Simulation summary

CdHgSe2 [P3m1] was studied in GGA-PBEsol, where its formation energy equals -0.4 eV per atom. An isolated sheet of GeS was studied in PW91, where its ionization energy equals 5.1 eV. Within GGA-PBE, the (0 0 1) surface plane of monoclinic Ga4Ru3 [#12] (slab thickness = 14.3 Å) (remark: doubtful: it includes the strain energy of another functional's geometry) is found to have a surface energy of 1.3 J/m². A neutral interstitial boron atom in tetragonal AlCuTi2 [#123] (relative to the pure elements, supercell of 32 atoms) was studied in MACE-MPA-0 (machine-learned potential), where its formation energy equals 0.0 eV. Within GGA-PBE, orthorhombic Ag3Sb [#59] is found to have a lattice constant a of 4.901 Å, a lattice constant b of 6.033 Å and a lattice constant c of 5.386 Å. In the lab, Ag3Sb (Pmmn) shows a = 4.85, b = 5.99, c = 5.24 Å (diffraction, on the paper's own axes). A neutral missing sodium atom in O3-RhNaO2 (supercell size: 28 atoms) was studied in GGA-PBE (remark: doubtful: the moment doesn't fit the electron count, so bands are partly filled on this k-mesh), where its theoretical widest gap near the Fermi level equals 1.274 eV and its theoretical gap between filled and empty levels equals 0.000 eV. As measured, undoped RhNaO2 (R-3m) has a band gap of 1.8 eV (298 K, UV-vis diffuse reflectance). Within r2SCAN+rVV10, hexagonal NiSe [P63/mmc] is found to have a density of states within about 0.2 eV of the Fermi level of 0.637 states/eV per atom and a mean Fermi velocity of 4.096 10⁵ m/s. The (11-20) surface plane of rhombohedral SiTiN2 [#166] (slab thickness = 4.2 Å) was studied in SevenNet-l3i5 (machine-learned potential), where its surface energy equals 2.1 J/m². Within GGA-PBE, a thin film exposing the (110) face of PtMnSb (~11 Å thick, outermost Mn replaced by Sc) is found to have a density of states within about 0.2 eV of the Fermi level of 0.327 states/eV per atom, a spin polarisation near the Fermi level of 53.44 % and a largest spin moment on one atom of 3.838 μB. Within DFT-LDA, an isolated sheet of GaInSSe (remark: doubtful) is found to have an ionization energy of 6.1 eV. A neutral missing nitrogen atom (site 1 of 3) in rhombohedral ordered Hf0.2Ti0.8N [#166] (relative to the pure elements, supercell of 40 atoms) was studied in PET-OMAD-S (machine-learned potential), where its formation energy equals 3.1 eV. Within GGA-PBEsol, monoclinic Cu5Ag3O4 [#8] (remark: doubtful) is found to have a lattice constant a of 6.282 Å and a lattice constant b of 5.975 Å. Within GGA-PBE, the (1 0 0) surface plane of tetragonal Fe2CsSiAs [#107] (slab thickness = 5.5 Å) is found to have a magnetic moment of 0.8 μB per atom. Within MACE-MPA-0 (machine-learned potential), hexagonal SnAgAu2 [#187] (remark: without LO-TO splitting) is found to have a highest zone-center phonon of 146 cm⁻¹. HfFeSe [F-43m] was studied in GGA-PBE, where its theoretical band gap equals 0.0 eV. monoclinic PtSnSe4 [#12] was studied in DFT-LDA, where its theoretical band gap equals 0.0 eV. Within GGA-PBEsol, substitutional silver on the lead site (next to 6 Te) in trigonal MgPb2SeTe2 [#156] (1 in every 8 substituted) is found to have a substitution energy of 1.2 eV. A neutral missing oxygen atom (site 2 of 8) in triclinic ordered Hf0.75Zr0.25O2 [#1] (relative to the pure elements, supercell of 24 atoms) was studied in MACE-MPA-0 (machine-learned potential), where its formation energy equals 6.2 eV. monoclinic Al5Cu2Ag2Ni [#8] was studied in GGA-PBEsol, where its theoretical band gap equals 0.0 eV. A neutral Cu vacancy in L11 PtCu [R-3m] (32-atom cell, Cu-rich) was studied in SevenNet-0 (machine-learned potential), where its formation energy equals 1.1 eV. Within r2SCAN+rVV10, the (0 0 1) surface plane of monoclinic NiCoGeSi [#4] (slab thickness = 13.6 Å) is found to have a work function of 4.6 eV. Within GGA-PBEsol, orthorhombic ordered Mg0.5Zn0.5O [#65] is found to have a shear modulus (Hill average) of 33.56 GPa, a Young's modulus (Hill average) of 92.16 GPa, a Poisson's ratio (Hill average) of 0.373, a longitudinal speed of sound in a polycrystal of 6.365 km/s, a transverse speed of sound in a polycrystal of 2.865 km/s and an elastic Debye temperature of 416.2 K. Within GGA-PBE, a thin film exposing the (101) face of NiRu (~8 Å thick ({111} of the parent cubic lattice), outermost Ni replaced by Ag) is found to have a work function of 4.5 eV. Substitutional cobalt on the nickel site in monoclinic Al3Cu2Ni [#10] (1 in every 4 substituted) was studied in GGA-PBE, where its substitution energy equals 0.1 eV.